Simulation summary

With HSE06, we obtain for CdIn2PbO6 [R3] a computed minimum vertical band gap of 1.756 eV. Calculations on PtS2Cl2 [C2/m] with r²SCAN+D3(BJ) yield an enthalpy of formation of -0.55 eV/atom. With HSE12, we obtain for aluminum orthovanadate (AlVO₄) [C2/m] (remark: doubtful) a mh* (harmonic average over directions) of 3.230 mₑ. Calculations on Hf₂NbSe₂Te₄ [P3m1] with r²SCAN+D3(BJ) yield an enthalpy of formation of -0.99 eV/atom. Calculations on CSi₃ [P3̄m1] with PBEsol (remark: without LO-TO splitting) yield a highest phonon wavenumber at q = 0 (without LO–TO splitting) of 735 cm-1. With PBEsol, we obtain for TaGa2Al3 [P-4m2] (on the lattice of HfGa2Al3) a frequency of the lowest Γ-point optical mode (negative values denote imaginary frequencies) of 92.41 cm-1. With RPA@r²SCAN, we obtain for LiTiRhSn [F4̄3m] an enthalpy of formation of -0.73 eV/atom. With OFR2, we obtain for La2Rh3Al [R-3m] (remark: doubtful: it includes the strain energy of another functional's geometry) an enthalpy of formation of -0.85 eV/atom. With PBEsol, we obtain for TiV₂MoO₆ [R3] a net magnetic moment μ of 0.20 μB per atom. Calculations on SrLuO4 [Cm] with r2SCAN yield an enthalpy of formation of -2.48 eV/atom. With PET-OMat-S (machine-learned potential), we obtain for SrMgNI [P6̄m2] a V/N of 22.3 Å³/atom. In experiments on MoTe2 (P63/mmc), the highest zone-centre phonon is 290 cm⁻¹ (micro-Raman). With rev-vdW-DF2, we obtain for 2H-MoTe2 [P63/mmc] (remark: without LO-TO splitting) a highest phonon wavenumber at q = 0 (without LO–TO splitting) of 284 cm-1.